CdLaLiP2 (space group Pmmm); PBEsol; incompressibility 70 GPa
wurtzite InP (space group P63mc), Pb substituting for In, 1 in 18; r2SCAN; calculated max. energy gap near E_F 0.357 eV; calculated E_gap (HOMO-LUMO) 0.000 eV [experimental value: InP (P63mc): band gap 1.42 eV (nanostructure, 300 K, photoluminescence)]
ordered Ge0.5Si0.5P, freestanding sheet; PBEsol; ionization energy 5.7 eV
Al6TaTi (space group P4/mmm); r2SCAN; cell parameter a 3.824 Å; c 8.551 Å
CuGaSSe (space group Cc), neutral S antisite on the Se site (S_Se), 32-atom supercell at +0.75% (001) epitaxial strain, {001} in tetragonal indexing; PBE; average outward displacement of the defect's nearest neighbors -0.106 Å; maximum host-atom displacement Δr_max 0.160 Å
(10-10)-oriented hcp cobalt surface (space group P63/mmc), d_slab = 8.5 Å; RPBE (remark: doubtful: it includes the strain energy of another functional's geometry); surface formation energy 2.7 J m-2 [experimental value: Co (β (HCP), P63/mmc): mean surface energy 2.1 J/m²]
(110)-oriented LiMnPd2 surface (space group Fm-3m), d_slab = 8.5 Å; r2SCAN (remark: doubtful); density of states N(E) averaged over approximately E_F ± 0.2 eV 0.300 states/eV per atom
(11-20)-oriented Hf2P2S surface (space group P-3m1), d_slab = 5.6 Å; revPBE; calculated energy gap 0.0 eV
ordered GeS0.5Se0.5 (space group P21/m), freestanding sheet, thickness 1 layer; LDA; ionization energy 4.9 eV [experimental value: GeS0.5Se0.5 (alloy, Pnma): ionisation energy 5.6 eV (XPS)]
CaB6 (space group Pm-3m), (110) surface, 14.6 Å film; LAK; workfunction 5.2 eV [experimental value: CaB6 (Pm-3m): work function 2.86 eV (thermionic emission)]
Hf3N8Nb4Zr (space group P-6m2); r2SCAN; cell parameter a 6.092 Å; c 5.551 Å
La3Co4Sn13 (space group Pm-3n), Al substituting for Sn (12-fold site), 1 in 26; MACE-MPA-0 (machine-learned potential); substitutional energy 0.5 eV
AgCuAl2 (space group P4mm), (110) surface, 9.9 Å film; PBE; calculated energy gap 0.0 eV
ordered GaTe0.5Se0.5 (space group R3m), freestanding sheet, thickness 1 layer; PW91 (remark: doubtful); electron affinity 4.2 eV
(11-20)-oriented L11 CoPt surface, d_slab = 6.8 Å; PBE; magnetization M 1.2 μ_B/atom
NbSi6W2 (space group C2/m); PBE; density of states N(E) averaged over approximately E_F ± 0.2 eV 0.276 states/eV per atom
ordered LaAl1.5In0.5 (space group Pmm2); WC; density of states N(E) averaged over approximately E_F ± 0.4 eV 0.558 states/eV per atom
Al2InGaN3As (space group Amm2); PET-OMat-S (machine-learned potential); volume 15 Å3/atom
LiAg2Cd (space group P4/mmm), (110) surface, 6.8 Å film; PBEsol; mean nearest-neighbour distance 2.688 Å; height difference between the highest and lowest nuclei in the film 5.101 Å; separation of the closest pair of atoms 2.590 Å
Nb3Si8Ti5 (space group Cmmm); r2SCAN; cell parameter a 8.935 Å; lattice parameter b 15.07 Å; c 3.566 Å
(110)-oriented InKS2 surface (space group I-42d), d_slab = 5.1 Å; PBEsol; surface formation energy 0.2 J m-2
Al2GaIn3N6 (space group C2/m); LDA (remark: doubtful: it includes the strain energy of another functional's geometry); alloy formation enthalpy from the R-3m parent compounds InAlN2 and InGaN2 3.658 meV atom⁻¹
TiVO4 (space group Cmmm), (010) surface, 13.1 Å film; PBEsol; magnetization M 0.2 μ_B/atom
BiSSb3Te5 (space group Cm), neutral Te-site vacancy (V_Te) (site 1 of 5), 30-atom supercell, referenced to the pure elements; PBE+D3(BJ); formation enthalpy 1.6 eV
ordered InTe0.5Se0.5 (space group Cm), freestanding sheet, thickness 1 layer; PBE+D3(BJ); effective mass of electrons 0.17 m_0
ordered Ta0.75Nb0.25C (space group I4/mmm), neutral Nb-site vacancy (V_Nb), 32-atom supercell, referenced to the pure elements; PET-MAD-S 1.6 (machine-learned potential); formation enthalpy 3.9 eV
SiO2 (space group Pna21), (010) surface, 14.2 Å film; PBE; mean nearest-neighbour distance 1.607 Å; height difference between the highest and lowest nuclei in the film 13.29 Å; separation of the closest pair of atoms 1.524 Å
wurtzite gallium(III) nitride, neutral interstitial Cu (Cu_i), 36-site supercell, μ_Ga at the Ga-rich limit; PBE+D3(BJ) (remark: doubtful: it includes the strain energy of another functional's geometry); formation enthalpy 6.4 eV
Lu2Pd2In (space group P4/mbm), (100) surface, 7.5 Å film; LDA (VWN) (remark: doubtful: it includes the strain energy of another functional's geometry); surface formation energy 1.6 J m-2
(11-20)-oriented ordered Mg0.5Zn0.5O surface (space group P3m1), d_slab = 6.5 Å; LDA (remark: doubtful: it includes the strain energy of another functional's geometry); surface formation energy 1.4 J m-2
δ′-dititanium nitride; PBEsol; volume 12 Å3/atom [experimental value: volume 12.58 Å³/atom (diffraction)]
GeSb2SeTe3 (space group R3m); rev-vdW-DF2; lowest Γ-point phonon frequency excluding acoustic modes (imaginary reported as negative) 40.04 cm-1